First-principles data

We ran DFT (PBE) on BaGa5 [P6/mmm] (remark: without LO-TO splitting) and found that its ω_max(Γ) is 145 cm-1. When Al2ScGa3N6 [P31m] (+1% biaxial strain in the (0001) plane, other dimensions held) is calculated with DFT (PBEsol), the strain energy is 2.932 meV/atom and the avg. in-plane stress (+ = tension) is 4.483 GPa. We ran DFT (r2SCAN) on Cu2SnS3 [Cc] (-1.2% biaxial strain in the (001) plane) and found that its volume is 19.7 Å3/atom. As measured, unstrained Cu2SnS3 (Cc) has a volume of 20.11 Å³/atom (diffraction). When NbZrP [Pnma] (+2.4% biaxial strain in the (001) plane) is calculated with DFT (PBEsol), the unit cell dimension a is 6.993 Å, the lattice parameter b is 3.625 Å, the lattice parameter c is 8.123 Å, the density is 6.938 g cm⁻³, the ⟨d_NN⟩ is 2.616 Å and the shortest Nb nearest-neighbour distance is 2.544 Å. Measurements on NbZrP (Pnma) find a = 6.89, b = 3.573, c = 8.358 Å (Guinier X-ray powder diffraction, on the paper's own axes). We ran HSE06@PBE on Ga3InTe4 [P3m1] and found that its computed direct band gap is 0.834 eV. When Ni3CoB2 [Fmm2] (-2% uniaxial strain along [001]) is calculated with DFT (PBEsol), the volume is 8.4 Å3/atom. We ran PET-OMat-S (machine-learned potential) on GeSiO4 [Cmmm] (-1% uniaxial strain along [001]) and found that its lowest q = 0 optical phonon frequency ν_opt (minus sign if imaginary) is 130.1 cm-1. When InYBa2Se5 [Cmc21] (-0.5% biaxial strain in the (001) plane) is calculated with DFT (r2SCAN), the harmonic mean of the directional hole effective masses is 0.556 m₀, the strain energy is 0.365 meV/atom and the avg. in-plane stress (+ = tension) is -0.334 GPa. We ran DFT (PBEsol) on MoCrN2 [P-6m2] (on the lattice of TiMoN2) and found that its net spin moment is 0.32 μB per atom. When TiZrPb2O6 [Amm2] is calculated with vdW-DF-C09 (remark: doubtful: it includes the strain energy of another functional's geometry), the enthalpy of formation is -2.68 eV/atom. When AlGa4In3As8 [Pm] (+2% biaxial strain in the (001) plane, other dimensions held) is calculated with DFT (PBE), the computed electronic band gap is 0.00 eV. We ran DFT (PBE) on Ni3PtGeSi3 [Pm] (+2.4% biaxial strain in the (001) plane) and found that its average DOS within approximately ±0.2 eV of the Fermi level is 0.287 states/eV per atom, its strain energy is 10.97 meV/atom and its avg. in-plane stress (+ = tension) is 5.307 GPa.